- CdZnSSe in P3m1, ε_biaxial = +1%, strain plane (0001) in the ordered-cell basis: rVV10 computed largest spacing between adjacent energy levels near the Fermi level 0.825 eV, computed E_LUMO − E_HOMO 0.825 eV [observed: Cd0.5Zn0.5S0.5Se0.5 (wurtzite, P63mc): band gap = 2.45 eV (film, 300 K, optical transmission)]
- GeSiN2O in Cm, (010) surface plane, t_film = 7.5 Å: DFT (PBE) specific surface energy 1.79 J/m²
- indium gallium selenide (In3GaSe4) in P3m1, sulfur replacing selenium (site 4 of 4), 1 of 16 replaced: PBE+D3(BJ) lattice parameter along the a axis 3.946 Å, cell length c 16.52 Å, doped-site bond distance d_avg, averaged over the 3 nearest neighbours 2.537 Å, relative change in mean atomic volume -0.657 %
- bismuth selenide (Bi2Se3) in Pnma, (001) surface plane, t_film = 11.4 Å: HSE06@PBE computed electronic band gap 1.65 eV [observed: bulk Bi2Se3 (tetradymite, R-3m): band gap = 0.27 eV (298 K)]
- Bi4O4TeSe in Cmmm: DFT (PBEsol) mean atomic volume 19.1 Å3/atom
- Ga5AlP3As3 in Pm, neutral missing phosphorus atom (site 1 of 3), supercell size: 24 atoms: RPBE+D3 (remark: doubtful: the moment doesn't fit the electron count, so bands are partly filled on this k-mesh) net spin magnetisation per cell 0.778 Bohr magnetons, largest on-site spin moment 0.077 Bohr magnetons
- InGa3As2Sb2 in P3m1, Mg substituting for Ga (site 3 of 3), under +1.6% of biaxial strain in the (0001) plane, 1 in 12: DFT (PBE) lattice parameter along the a axis 4.360 Å, cell length c 14.21 Å, doped-site bond distance d_avg, averaged over the 4 nearest neighbours 2.700 Å, relative change in mean atomic volume 0.472 %
- gallium aluminum antimonide (Ga5AlSb6) in P3m1, neutral aluminum interstitial, 36-atom supercell, referenced to the pure elements: DFT (LDA) (remark: doubtful: it includes the strain energy of another functional's geometry) energy of formation 1.79 eV
- HfWN2 in P-6m2, neutral W-on-Hf antisite, 36-atom cell, from the pure elements: DFT (PBE) energy of formation 2.81 eV
- ZnSb2O4 in P4_2/mbc, copper replacing zinc, 1 of 4 replaced: MACE-MPA-0 (machine-learned potential) ΔE_sub 2.02 eV
- Na2Zn intermetallic in I4/mcm, (101) surface plane, t_film = 4.5 Å: DFT (PBE) avg. NN distance rNN 2.904 Å, film thickness (nucleus to nucleus) 3.187 Å, min. internuclear distance 2.500 Å
- TiIrSi2 in Pmc21: vdW-DF-cx DOS within ~0.2 eV of EF 0.609 states/eV per atom
- MgSn5O6 in Pmm2: MACE-MPA-0+D3(BJ) (machine-learned potential) (remark: without LO-TO splitting) highest phonon wavenumber at q = 0 (without LO–TO splitting) 597 cm⁻¹
- Zn4SO3 in P-43m: MACE-MPA-0 (machine-learned potential) highest zone-center phonon frequency of the computed cell 416.8 cm⁻¹, mixing energy relative to ZnO and ZnS in the F-43m structure 60.44 meV per atom
- ZrMoTeO8 in P3m1: DFT (PBE) (remark: doubtful) average electron effective mass 3.17 m_0
- iron cobalt boride (FeCoB) in Fmmm, (110) surface plane, t_film = 3.5 Å: DFT (PBEsol) specific surface energy 2.98 J/m²
- barium strontium hafnium oxide (BaSr2Hf3O9) in P4/mmm, neutral missing strontium atom, 30-atom supercell, referenced to the pure elements: DFT (PBEsol) energy of formation 8.62 eV
- BaGa2As2 in P21/c, (010) surface, 19.7 Å film: DFT (PBEsol) avg. NN distance rNN 2.615 Å, film thickness (nucleus to nucleus) 17.84 Å, min. internuclear distance 2.309 Å
- indium gallium selenide (InGaSe2) in Cm, freestanding sheet, 2-layer: HSE06@PBE computed electronic band gap 1.95 eV
- ruthenium bromide (RuBr3) in P6_3/mcm: PBE+D3(BJ) lattice parameter along the a axis 6.416 Å, cell length c 5.833 Å [observed: a = 6.487, c = 5.859 Å (293 K, diffraction)]
- VIr3 intermetallic in I4/mmm, neutral vanadium-on-iridium antisite defect (site 1 of 2), Ir-rich limit, 32-atom supercell: DFT (r2SCAN) energy of formation 1.44 eV
- CuAl2-type Fe2B, (101) surface plane, t_film = 6.4 Å: DFT (PBEsol) net magnetic moment μ 1.36 Bohr magnetons per atom
- GeSb2Te4 in R-3m, neutral germanium-on-tellurium antisite defect (next to 3 Sb and 3 Te), supercell size: 28 atoms: DFT (r2SCAN) DOS within ~0.4 eV of EF 0.391 states/eV per atom
- LaPt5 intermetallic in P6/mmm, barium replacing lanthanum, 16.7% Ba-doped: LAK DOS within ~0.4 eV of EF 0.601 states/eV per atom